Computed values

SevenNet-l3i5 (machine-learned potential) run on beta-GaAlO3 (C2/m), neutral O vacancy (next to 2 Al and 1 Ga), 30-atom cell, from the pure elements finished: formation energy = 6.2 eV
LDA run on ordered FeSe₀.₅Te₀.₅ (P4/nmm) finished: density of states within about 0.2 eV of the Fermi level = 0.755 states/eV per atom, spin polarisation near the Fermi level = 14.08 %, largest spin moment on one atom = 2.186 μB
r²SCAN+SOC run on Y2BiO2 (I4/mmm), neutral C interstitial, under -0.75% of biaxial strain in the (001) plane (on the ordered crystal's own axes), 25-atom cell, from the pure elements (remark: doubtful: it includes the strain energy of another functional's geometry) finished: formation energy = 3.7 eV
PBEsol run on α-cristobalite GeO₂ (P4₁2₁2) finished: calculated band gap = 3.2 eV; vs experiment: GeO2 (rutile, P42/mnm): band gap = 4.6 eV (single crystal, spectroscopic ellipsometry)
MACE-MPA-0+D3(BJ) (machine-learned potential) run on HfSeS (P3̄m1), Sn substituting for Hf (SnHf) (next to 6 Se), on 1 of 12 sublattice sites finished: substitution energy = 3.6 eV
LDA run on rock-salt HfN (Fm-3m), (110) surface, 9.6 Å film finished: density of states within about 0.2 eV of the Fermi level = 0.401 states/eV per atom
PBEsol run on PbCdSnTe₂Se (Cm) finished: mean distance from Te to its 6 nearest neighbours = 3.112 Å, mean distance from Se to its 6 nearest neighbours = 3.008 Å
rev-vdW-DF2 run on SnGeBi₄Te₈ (Cm), 2D sheet, 1 monolayer finished: formation energy = -0.1 eV per atom
HSE06 run on ScTaO₄(010) surface (P1̄), 15.3 Å thick film finished: calculated smallest direct gap = 3.391 eV
PBEsol run on SnGeSi₂O₈ (Pm) finished: lattice constant a = 4.362 Å, lattice constant b = 2.870 Å, lattice constant c = 8.893 Å
PBE run on Co3Se4 (C2/m) finished: volume = 16 Å³ per atom; vs experiment: volume = 16.29 Å³/atom (diffraction)
PET-OMat-S (machine-learned potential) run on ordered ZnSe₀.₅S₀.₅ (Pmn2₁) finished: volume = 22 Å³ per atom
MACE-MPA-0+D3(BJ) (machine-learned potential) run on In₅GaAs₂P₄ (Pm) finished: formation energy = -0.2 eV per atom
r2SCAN run on Si₂GeC (P3m1) (remark: doubtful: it includes the strain energy of another functional's geometry) finished: energy of mixing from SiC and SiGe in the P63mc structure = 511.9 meV/atom
PET-MAD-S 1.6+D3(BJ) (machine-learned potential) run on alpha-MgCl₂ (R3̄m), 2D sheet, 1 monolayer finished: formation energy = -2.2 eV per atom
PBEsol run on ordered Mg₀.₅Zn₀.₅Se (P3m1), neutral Zn-site vacancy (VZn), biaxially strained by -0.8% in the (0001) plane, supercell of 36 atoms, pure-element chemical potentials finished: formation energy = 3.6 eV
GLLB-SC run on Bi4S4ICl3 (Pm) finished: hole mass (harmonic mean over directions) = 0.861 m_e
PBE run on In(101̄1) surface (R3̄m), 11.5 Å thick film finished: work function = 3.7 eV; vs experiment: In (phase not stated): work function = 4.12 eV (polycrystal or average over low-index faces)
PBEsol run on InAlO₃ (Cm) finished: volume = 12 Å³ per atom
r²SCAN+D3(BJ)-ATM run on Cd₃HgSTe₂Se (Cm), neutral Hg-site vacancy (VHg), 32-atom supercell, referenced to the pure elements (remark: doubtful: it includes the strain energy of another functional's geometry) finished: formation energy = 2.3 eV
GFN1-xTB (tight binding) run on ordered Ge₀.₂₅Si₀.₇₅ (Pm) finished: calculated widest gap near the Fermi level = 0.266 eV, calculated gap between filled and empty levels = 0.266 eV
GLLB-SC run on Zn₂SnSiN₄ (Pc) (remark: doubtful) finished: hole mass (harmonic mean over directions) = 1.032 m_e
PET-MAD-S 1.6 (machine-learned potential) run on ordered Zr₀.₅Ti₀.₅Si (P2₁/m) finished: formation energy = -0.9 eV per atom
PBEsol run on MgZn₂O₃(112̄0) surface (P3m1), 6.5 Å thick film finished: surface energy = 1.2 J/m²